Q: What does PBEsol give for FeNi3Pd3Ti in P-4m2?
A: The cell volume per atom is 12.7 A^3/atom.

Q: What does PBEsol give for Li2NbO6Sb in R3?
A: The formation enthalpy is -2.10 eV atom⁻¹.

Task: estimate the GFN1-xTB (tight binding) result for wurtzite gallium arsenide in P63mc (+1.5% biaxial strain in the (0001) plane, other dimensions held) (remark: without LO-TO splitting).
Answer: highest Γ-point phonon frequency 202 1/cm
In experiments on GaAs (P63mc), the highest zone-centre phonon is 267 cm⁻¹ (nanostructure, Raman scattering at room temperature).

Q: What does GW (G0W0@LDA) give for wurtzite magnesium oxide?
A: The computed Eg is 5.84 eV.
Measurements on MgO (rock-salt, Fm-3m) find a band gap of 7.8 eV (approximate).

Task: estimate the rev-vdW-DF2 result for ordered W0.5Mo0.5Se1.75Te0.25 in P3m1.
Answer: mh* (harmonic average over directions) 1.460 m_e

Task: estimate the r²SCAN result for ordered Hf0.5Ti0.5Si2 in F222 (at 7.5 GPa).
Answer: D(E) averaged from about 0.2 eV below to about 0.2 eV above EF 0.314 states/eV per atom

Q: What does PET-OMat-S (machine-learned potential) give for manganese in Im-3m (remark: not the ground state)?
A: The C11 is 108.6 GPa, the C12 is 113.9 GPa and the C44 is 109.9 GPa.

Task: estimate the PET-OMAD-S (machine-learned potential) result for C6Nb3Si2Ti in P3m1.
Answer: wavenumber of the lowest-lying optical phonon at the Brillouin zone centre (negative if imaginary) 54.09 1/cm

Task: estimate the GFN1-xTB (tight binding) result for ordered W0.5Mo0.5SSe in Pm.
Answer: wavenumber of the lowest-lying optical phonon at the Brillouin zone centre (negative if imaginary) 102.7 1/cm

Task: estimate the WC result for tetrarooseveltite (bismuth arsenate) (+2% biaxial strain in the (001) plane).
Answer: computed Eg 2.56 eV

Task: estimate the GFN1-xTB (tight binding) result for diamond-cubic Si in Fd-3m (at 8 GPa).
Answer: polycrystalline shear modulus in the Voigt-Reuss-Hill approximation 47.20 GPa, Hill Young's modulus EH 126.2 GPa, C11 172.9 GPa, C12 106.5 GPa and C44 59.72 GPa
In experiments on Si (Fd-3m) at ambient pressure, the shear modulus is 65 GPa (single crystal, approximate) and the Young's modulus is 161 GPa (polycrystal, polysilicon). In experiments on Si (cubic, Fd-3m) at ambient pressure, the C12 is 64 GPa (single crystal, 298 K, adiabatic). In experiments on Si (diamond cubic, Fd-3m) at ambient pressure, the C11 is 165.7 GPa (single crystal, 300 K, picosecond acoustics phonon imaging). In experiments on Si (diamond, Fd-3m) at ambient pressure, the C44 is 79.6 GPa (single crystal, pure).

Task: estimate the PBEsol result for Na5NiSO2 in P4/mmm (+2% biaxial strain in the (100) plane).
Answer: net magnetic moment μ 0.11 μ_B/atom